{"formula": "scheelite SrWO4", "sg": "I4_1/a", "xc": "HSE06", "300 K lattice thermal conductivity (LTC) along a from the Peierls–Boltzmann equation using HSE06 [W m-1 K-1]": 2.60, "lattice thermal conductivity along the b axis at 300 K from the Boltzmann transport equation with HSE06 [W m-1 K-1]": 2.60, "component of the lattice thermal conductivity tensor along c at 300 K (DFT-HSE06, BTE) [W m-1 K-1]": 2.51, "Λ at κ_cum/κ_L = 0.5 (HSE06 phonon BTE, 300 K) [nm]": 14.8, "Tr(κ_L)/3 of the isotope-pure crystal at 300 K from the phonon Boltzmann equation with HSE06 [W m-1 K-1]": 2.58, "Γ_4ph/Γ_total of heat-carrying modes (300 K, BTE, HSE06) [%]": 7.3, "experimental value": "thermal conductivity = 3.133 W/(m K) (in the basal plane, 303.15 K, laser flash diffusivity with DSC specific heat), thermal conductivity = 2.948 W/(m K) (scheelite, along c)"}
{"formula": "gamma-Mg2GeO4", "xc": "strained cells' levels (r2SCAN, without spin-orbit coupling)", "electron deformation potential [eV]": 5.9}
{"formula": "Ti5Te4", "sg": "I4/m", "case": "no spin", "xc": "r2SCAN", "formation energy from the elements [eV per atom]": -0.77}
{"formula": "Er2NiS", "sg": "R-3m", "case": "spin-orbit: if heavy", "xc": "isotropic Eliashberg theory in r2SCAN", "r2SCAN superconducting transition temperature from isotropic Eliashberg theory including any spin-orbit correction [K]": 2.4}
{"formula": "orthorhombic Sc3Ir4Al (111)", "sg": "Pmmm", "xc": "r2SCAN", "E_surf [J m⁻²]": 2.20}
{"formula": "K4OsO6", "sg": "R-3c", "xc": "Boltzmann equation in r2SCAN", "ratio of coherence conductivity κ_c to total lattice thermal conductivity κ_L at 300 K (BTE with the r2SCAN functional) [%]": 19.38, "r2SCAN anisotropy ratio (max/min) of the lattice thermal conductivity κ_L at 300 K": 1.4, "lattice thermal conductivity along the least conductive direction at 300 K (r2SCAN) [W m-1 K-1]": 1.02, "mean relative phonon linewidth at 300 K (r2SCAN) [%]": 5.0, "directionally averaged lattice thermal conductivity κ_L at 300 K from the r2SCAN phonon BTE [W m-1 K-1]": 1.16}
{"formula": "tetragonal FeTiSbO6", "sg": "P4_2nm", "xc": "r2SCAN+U+rVV10", "formation energy from the elements [eV per atom]": -2.23}
{"formula": "cubic Bi12RuO20", "sg": "I23", "xc": "HSE06", "calculated smallest direct gap [eV]": 2.06, "mass per unit volume [g/cc]": 9.01, "decomposition energy ΔE_d (compound minus competing phases) [meV per atom]": 46}